Calculated properties

With RPBE, we obtain for TcReB₄ [Pmmn] (compare: mixture) a volume in RPBE of 9.22 Å³ per atom and a formation energy in RPBE of -0.437 eV per atom.

Measurements on GaTiFe2 (Fm-3m) find a volume of 12.54 Å³/atom (diffraction). Calculations on L21 GaTiFe₂ (compare: mixture) with RPBE yield a volume in RPBE of 12.70 Å³ per atom, a formation energy in RPBE of -0.309 eV per atom and a largest moment on an atom in RPBE of 0.66 μB.

Calculations on AlCmO₃ [R-3c] (compare: elements) with RPBE yield a volume in RPBE of 11.12 Å³ per atom, a formation energy in RPBE of -2.907 eV per atom and a largest moment on an atom in RPBE of 6.38 μB.

Experiment gives Ir2YSi2 (P4/nmm) a volume of 16.12 Å³/atom (293 K, diffraction). With RPBE, we obtain for Ir₂YSi₂ [P4/nmm] (compare: structure) a volume in RPBE of 17.08 Å³ per atom and a formation energy in RPBE of -1.041 eV per atom.

With RPBE, we obtain for TcCsH₈ [Cc] (compare: mixture) a volume in RPBE of 13.51 Å³ per atom and a formation energy in RPBE of -0.008 eV per atom.

In the lab, Ni2KSe2 (I4/mmm) shows a volume of 20.49 Å³/atom (300 K, diffraction). With RPBE, we obtain for Ni₂KSe₂ [I4/mmm] (compare: mixture) a volume in RPBE of 21.90 Å³ per atom, a formation energy in RPBE of -0.465 eV per atom and a largest moment on an atom in RPBE of 0.87 μB.

Calculations on Na3InThO5 [Cm] (compare: mixture) with RPBE yield a volume in RPBE of 14.81 Å³ per atom and a formation energy in RPBE of -2.031 eV per atom.

With RPBE, we obtain for AlLiC [Pnma] (compare: mixture) a volume in RPBE of 10.41 Å³ per atom and a formation energy in RPBE of -0.094 eV per atom.

With RPBE, we obtain for Ba2NdBiO6 [P21/c] (compare: mixture) (remark: 4f levels left out) a volume in RPBE of 17.63 Å³ per atom and a formation energy in RPBE of -2.174 eV per atom.

When Fe2PrSi2 (I4/mmm) is measured, the volume is 16.21 Å³/atom (diffraction). With RPBE, we obtain for Fe₂PrSi₂ [I4/mmm] (compare: elements) (remark: 4f levels left out) a volume in RPBE of 16.34 Å³ per atom and a formation energy in RPBE of -0.553 eV per atom.

With RPBE, we obtain for GaTi₂C MAX phase (compare: mixture) a volume in RPBE of 14.12 Å³ per atom and a formation energy in RPBE of -0.739 eV per atom.

With RPBE, we obtain for CuF3 [R-3c] (compare: mixture) a volume in RPBE of 13.02 Å³ per atom, a formation energy in RPBE of -1.268 eV per atom and a largest moment on an atom in RPBE of 0.86 μB.

With RPBE, we obtain for Ru2As [Pnma] (compare: mixture) a volume in RPBE of 14.41 Å³ per atom and a formation energy in RPBE of -0.022 eV per atom.

With RPBE, we obtain for Br₂O₃ [P1] (compare: elements) a volume in RPBE of 32.03 Å³ per atom and a formation energy in RPBE of 0.312 eV per atom.

With RPBE, we obtain for Th₅Si₃N [P6₃/mcm] (compare: mixture) a volume in RPBE of 24.08 Å³ per atom and a formation energy in RPBE of -0.787 eV per atom.

With RPBE, we obtain for CaS·2H₂O [P4mm] (compare: mixture) a volume in RPBE of 11.20 Å³ per atom and a formation energy in RPBE of -1.107 eV per atom.

In the lab, Gd(OH)3 (P63/m) shows a volume of 9.00 Å³/atom (diffraction). Calculations on Gd(OH)3 [P21] (compare: structure) with RPBE yield a volume in RPBE of 11.04 Å³ per atom, a formation energy in RPBE of -1.753 eV per atom and a largest moment on an atom in RPBE of 6.84 μB.

Calculations on Ni₂KS₃ [R-3m] (compare: mixture) with RPBE yield a volume in RPBE of 22.13 Å³ per atom and a formation energy in RPBE of -0.559 eV per atom.

Calculations on Ta₂CN₂ [P-3m1] (compare: mixture) with RPBE yield a volume in RPBE of 15.69 Å³ per atom and a formation energy in RPBE of -0.535 eV per atom.

Experiment gives Al2Au (Fm-3m) a volume of 18.00 Å³/atom (diffraction) and a formation enthalpy of -30.2 kcal/mol, or -0.437 eV/atom (298 K). Calculations on purple plague (Al₂Au) [Fm-3m] (compare: elements) with RPBE yield a volume in RPBE of 18.91 Å³ per atom and a formation energy in RPBE of -0.417 eV per atom.

With RPBE, we obtain for Sr3CaHfO6 [R-3c] (compare: mixture) a volume in RPBE of 16.12 Å³ per atom and a formation energy in RPBE of -2.822 eV per atom.

Calculations on RuSr₂N₂ [I4/mmm] (compare: mixture) with RPBE yield a volume in RPBE of 20.22 Å³ per atom and a formation energy in RPBE of -0.347 eV per atom.

With RPBE, we obtain for CdPt₄Y [F-43m] (compare: elements) a volume in RPBE of 18.81 Å³ per atom and a formation energy in RPBE of -0.804 eV per atom.

With RPBE, we obtain for AlZr₂N MAX phase (compare: mixture) a volume in RPBE of 16.78 Å³ per atom and a formation energy in RPBE of -1.008 eV per atom.